Within DFT-PBEsol, calcium manganese oxide (CaMnO₃) in #221 (at 5 GPa) is found to have a total magnetic moment per atom of 0.00 μB/atom. GdIn in Pm-3m (on the lattice of CaIn) was studied in DFT-PBEsol, where its total magnetic moment per atom equals 3.60 μB/atom. intermetallic CaMnBi₂ in #129 (+1.2% biaxial strain in the (100) plane) was studied in DFT (LDA), where its total magnetic moment per atom equals 0.00 μB/atom. bcc Fe in Im-3m was studied in DFT-PBEsol, where its total magnetic moment per atom equals 2.10 μB/atom. As measured, it has a saturation moment per atom of 2.22 μB (ground state). zirconium cobalt carbide (Zr₄Co₁₃C₄) in #65 was studied in DFT-PBE, where its total magnetic moment per atom equals 0.16 μB/atom. intermetallic MnRhCd₂ in #225 (at 3 GPa) was studied in LDA (VWN), where its total magnetic moment per atom equals 0.90 μB/atom. Within DFT-PBE, cubic perovskite O₃RuSr is found to have a total magnetic moment per atom of 0.41 μB/atom. When O3RuSr (orthorhombic distorted perovskite (GdFeO3 type), Pnma) is measured, the saturation moment per atom is 0.28 μB (high-field magnetization). Within DFT-PBEsol, intermetallic Fe₂Ni in #139 is found to have a total magnetic moment per atom of 1.79 μB/atom. Within DFT-r2SCAN, Ba3MgVO6 in C2/c is found to have a total magnetic moment per atom of 0.00 μB/atom. RuFe in Cmmm was studied in DFT-PBE, where its total magnetic moment per atom equals 1.65 μB/atom. lithium nickel tin fluoride (LiNi₂SnF₉) in #66 was studied in PBE+U, where its total magnetic moment per atom equals 0.00 μB/atom. InCrV2O8 in C2/m (-1% biaxial strain in the (001) plane) was studied in DFT-PBE, where its total magnetic moment per atom equals 0.25 μB/atom. intermetallic RuFe₂Ni in #123 was studied in RPBE, where its total magnetic moment per atom equals 1.73 μB/atom. Within PBE+U, MnO₁₄Si₅Sr₃ in #150 is found to have a total magnetic moment per atom of 0.22 μB/atom. Within DFT-PBEsol, strontium iron tin oxide (SrFe₂SnO₆) in #123 (at 8 GPa) is found to have a total magnetic moment per atom of 0.62 μB/atom. Within DFT-PBE, C₂LiO₆Ti in #155 is found to have a total magnetic moment per atom of 0.10 μB/atom. Within DFT (LDA), K2CuF4 in I4/mmm (remark: not the ground state) is found to have a total magnetic moment per atom of 0.00 μB/atom. Within DFT-PBEsol, titanium bismuth iron oxide (TiBiFe₂O₆) in #146 (+2% biaxial strain in the (0001) plane) is found to have a total magnetic moment per atom of 0.00 μB/atom. Within rev-vdW-DF2, 1T-Cl₂Fe is found to have a total magnetic moment per atom of 0.00 μB/atom. Measurements on Cl2Fe (R-3m) find a saturation moment per atom of 1.467 μB (single crystal, in a saturating field, 4.2 K, saturation magnetisation above the metamagnetic transition). Within DFT-PBE, iron iridium boride (Fe₂Ir₃B) in #212 is found to have a total magnetic moment per atom of 1.15 μB/atom. strontium iron tantalum oxide (Sr₂FeTaO₆) in #123 (+0.8% uniaxial strain along [100]) was studied in DFT-PBEsol, where its total magnetic moment per atom equals 0.35 μB/atom. Within DFT-PBEsol, titanium niobium chromium nitride (Ti₃Nb₂Cr₃N₈) in #6 is found to have a total magnetic moment per atom of 0.38 μB/atom. thulium nitride (TmN) in #225 was studied in DFT-PBEsol (remark: not the ground state), where its total magnetic moment per atom equals 0.94 μB/atom. Within DFT-r2SCAN, awaruite (FeNi₃) (+1.5% uniaxial strain along [001]) is found to have a total magnetic moment per atom of 1.32 μB/atom. Experiment gives unstrained FeNi3 (Cu3Au type, Pm-3m) a saturation moment per atom of 1.2 μB (0 K, ordered state). titanium chromium nitride (Ti₂CrN₃) in #71 was studied in DFT-PBEsol, where its total magnetic moment per atom equals 0.30 μB/atom. lanthanum titanium nickel oxide (La₂TiNiO₆) in #225 was studied in vdW-DF-cx, where its total magnetic moment per atom equals 0.20 μB/atom. NiBi2SiO6 in R3 was studied in PBEsol0, where its total magnetic moment per atom equals 0.20 μB/atom. manganese aluminum carbide (Mn₃AlC) in #221 (spins ferromagnetic) was studied in DFT (LDA), where its total magnetic moment per atom equals 0.89 μB/atom. In experiments on Mn3AlC (Pm-3m), the saturation moment per atom is 0.756 μB. Within DFT-PBE, CCrNTi in #123 (remark: not the ground state) is found to have a total magnetic moment per atom of 0.59 μB/atom. Within DFT-PBEsol, HfZr2VO8 in I-42m is found to have a total magnetic moment per atom of 0.08 μB/atom. manganese telluride (MnTe) in #194 (+2% biaxial strain in the (11-20) plane) was studied in WC, where its total magnetic moment per atom equals 0.00 μB/atom. intermetallic Ca₃Mg₃Gd₂ in #166 (-1.2% biaxial strain in the (0001) plane) was studied in DFT-PBEsol, where its total magnetic moment per atom equals 1.96 μB/atom.